Computed values

Q: What does PET-OMat-S (machine-learned potential) give for cubic perovskite strontium metasilicate (under 10 GPa)?
A: The volume is 9.6 Å3/atom.
Experiment gives SrSiO3 (C2/c) at ambient pressure a volume of 14.87 Å³/atom (293 K, diffraction).